According to HSE06+D3, tetragonal ZrOTe [P4/nmm, tetragonal] has a mean electron effective mass of 1.01 m_e.

At the DFT-HSE06 level, a (010)-oriented monoclinic IrSb2 surface [P21/c, monoclinic] (6.6 Å film) shows a theoretical band gap of 0.49 eV. Measurements on bulk IrSb2 (P21/c) find a band gap of 0.98 eV (polycrystal, from high-temperature transport measurements).

At the HSEsol level, RbVBr3 [P63/mmc] shows a largest spin moment on one atom of 2.671 μB. When it is measured, the ordered moment is 1.53 μB (for V, neutron diffraction).

At the PET-MAD-S 1.6 (machine-learned potential) level, Cs4CuBr3 [Cmmm] shows a shear modulus (Hill average) of 5.15 GPa, a Young's modulus (Hill average) of 13.14 GPa, a highest zone-centre vibration of the computed cell of 74.87 cm⁻¹, a Poisson's ratio (Hill average) of 0.276, a longitudinal speed of sound in a polycrystal of 2.167 km/s and a transverse speed of sound in a polycrystal of 1.206 km/s.

According to DFT-PBEsol, a (110)-oriented tetragonal Hf5TaFe4 surface [P4/mmm, tetragonal] (8.8 Å film) has a work function of 4.32 eV.

According to MACE-MPA-0+D3(BJ) (machine-learned potential), LuScTa2O8 [P2] has a formation energy of -3.46 eV/atom.

According to DFT-r2SCAN, a (10-10)-oriented trigonal CoSb2O6 surface [P-31m, trigonal] (9.0 Å film) (remark: not the ground state) has a net magnetic moment of 0.33 μB/atom.

According to DFT-HSE06, a (10-10)-oriented hexagonal Y2CuAl3 surface [P63/mmc, hexagonal] (14.3 Å film) has a theoretical band gap of 0.00 eV.

According to DFT-PBEsol, cubic Cr2GaSe4 [Fd-3m, cubic] has a density of states within about 0.4 eV of the Fermi level of 0.363 states/eV per atom, a spin polarisation near the Fermi level of 16.03 % and a largest spin moment on one atom of 2.976 μB.

According to DFT-PBEsol, a Ti_Fe center (15-fold site) in xifengite (Fe5Si3) (1 in 20) has a substitution energy of -1.01 eV.

At the PET-OMat-S (machine-learned potential) level, a (010)-oriented monoclinic PtNi2 surface [C2/m, monoclinic] (3.7 Å film) shows a surface energy of 2.11 J/m2.

At the SCAN level, a Cd_Sc center in tetragonal MgScNO [P4/mmm, tetragonal] (1 in 8) (remark: doubtful: it includes the strain energy of another functional's geometry) shows a substitution energy of 6.75 eV.

At the GFN1-xTB (tight binding) level, tetragonal Nb5S4 [I4/m, tetragonal] shows a density of states within about 0.4 eV of the Fermi level of 1.336 states/eV per atom.

At the PBE0 level, a Li_Cu center in stannite-type Cu2ZnSnSe4 (1 in 10) shows a theoretical widest gap near the Fermi level of 1.433 eV and a theoretical gap between filled and empty levels of 1.433 eV. Measurements on undoped Cu2ZnSnSe4 (tetragonal (kesterite or stannite), I-4) find a band gap of 0.95 eV (300 K, spectroscopic ellipsometry).

At the DFT-HSE06 level, a (0001)-oriented trigonal Ti6Ta2Mo surface [P-3, trigonal] (5.6 Å film) (remark: doubtful: the cells may differ in a second way, such as a distortion that only some of them made, so their differences needn't come from the stated change) shows a density of states within about 0.2 eV of the Fermi level of 1.159 states/eV per atom.

At the DFT-PBEsol level, hexagonal LaYSc6 [P-6m2, hexagonal] shows an elastic constant C33 of 96.61 GPa, an elastic constant C44 of 23.95 GPa and a Poisson's ratio (Hill average) of 0.274.

According to DFT-HSE06, hexagonal TiIrGe [P-6m2, hexagonal] has a bulk modulus of 220 GPa.

At the optB88-vdW level, a (001)-oriented tetragonal ZrTiGe surface [I4/mmm, tetragonal] (14.8 Å film) shows a density of states within about 0.2 eV of the Fermi level of 1.127 states/eV per atom.

According to PBEsol+D3, monoclinic AlInGa6Te6Se2 [Cm, monoclinic] has a hole mass (harmonic mean over directions) of 0.155 m_e.

At the DFT-r2SCAN level, a (001)-oriented tetragonal ZrCrB surface [P4/nmm, tetragonal] (13.4 Å film) shows a mean distance to the nearest neighbour of 2.337 Å, a distance between the film's outermost nuclei of 11.47 Å and a shortest distance between two atoms of 2.226 Å.

At the DFT-PBEsol level, the (010) surface of orthorhombic BeSiN2 [Pna21] (5.7 Å film) shows an electron affinity of 2.72 eV.

At the DFT-r2SCAN level, a neutral V_Si center in rhombohedral Ta2RuCoSi2 [R-3m, rhombohedral] (24-atom cell) shows a mean outward shift of the defect site's first shell of neighbours of -0.027 Å and a largest shift of a host atom of 0.366 Å.

According to DFT-PBEsol, a Zn_Cu center in tetragonal MgAgCu [P4/nmm, tetragonal] (1 in 8) has a mean distance from the doped site to its 9 nearest neighbours of 2.645 Å and a change in volume per atom of 0.694 %.

According to DFT-PBEsol, orthorhombic NbW4Mo [Amm2, orthorhombic] has a lowest optical phonon at the zone centre (negative if imaginary) of 125.0 cm⁻¹.